Calculations on Al substituting for Fe in Mn2FeCo (space group Pmm2) (1 in 8) with LDA yield a density of states within about 0.4 eV of the Fermi energy of 1.216 states/eV per atom.

Calculations on a neutral missing Ba atom (next to 9 Ba, 1 In and 3 Mg) in InMg$_{2}$Ba$_{6}$ (space group Fmmm, no. 69) (27-atom cell, from the pure elements) with PBEsol yield an E$_{form}$ of 1.48 eV.

With optPBE-vdW, we obtain for the HgAg$_{2}$GeS$_{2}$Se$_{2}$(110) surface (space group Fmm2, no. 42) (5.8 Å film) (remark: doubtful: it includes the strain energy of another functional's geometry) a surface energy of 0.48 J/m2.

Experiment gives TaYBa2O6 (Fm-3m) a band gap of 4.6 eV (powder, diffuse reflectance). With PBEsol, we obtain for tetragonal TaYBa$_{2}$O$_{6}$ a calculated energy band gap of 3.59 eV.

With PBEsol, we obtain for a Pb-on-Cu substitution in Cu$_{2}$BaO$_{2}$ (space group I4$_{1}$/amd, no. 141) (1 in 12) (remark: doubtful) a cell spin magnetic moment of 0.108 μB and a highest spin magnetic moment among all atomic sites of 0.015 μB.

With optB88-vdW, we obtain for the AuRh$_{2}$Y$_{4}$(10$\bar{1}$1) surface (space group R$\bar{3}$m, no. 166) (8.2 Å film) (remark: doubtful: it includes the strain energy of another functional's geometry) a surface energy of 1.37 J/m2.

With EAM (force field), we obtain for CuAg$_{9}$ (space group P4/mmm, no. 123) a B$_{0}$ of 109 GPa.

With LDA, we obtain for the (100) surface of Pd2GeSi (space group P21) (4.9 Å film) (remark: doubtful: it includes the strain energy of another functional's geometry) a surface energy of 0.88 J/m2.

With PET-OMat-S (machine-learned potential), we obtain for the NbYSi(100) surface (space group I4/mmm, no. 139) (5.9 Å film) a surface energy of 1.67 J/m2.

With vdW-DF-cx, we obtain for Ti4Au4AlTl3 (space group P-43m) (remark: doubtful: it includes the strain energy of another functional's geometry) a formation energy from the elements of -0.16 eV/atom.

With r2SCAN, we obtain for a Zr-on-Hf substitution in Al$_{3}$Co$_{4}$Hf (space group P4/mmm, no. 123) (1 in 4) a density of states within about 0.4 eV of the Fermi energy of 0.404 states/eV per atom, a DOS spin polarization near E$_{F}$ of 44.70 %, a cell spin magnetic moment of 5.921 μB and a highest spin magnetic moment among all atomic sites of 0.561 μB.

With r2SCAN, we obtain for a Ga-on-Al substitution in AlZnCu$_{2}$Se$_{4}$ (space group I$\bar{4}$2m, no. 121) (1 in 4) a lattice constant a of 5.516 Å, a unit-cell parameter c of 11.36 Å, a mean dopant-site bond length (CN = 4) of 2.424 Å and an atomic volume change ΔΩ/Ω$_{0}$ of 0.069 %.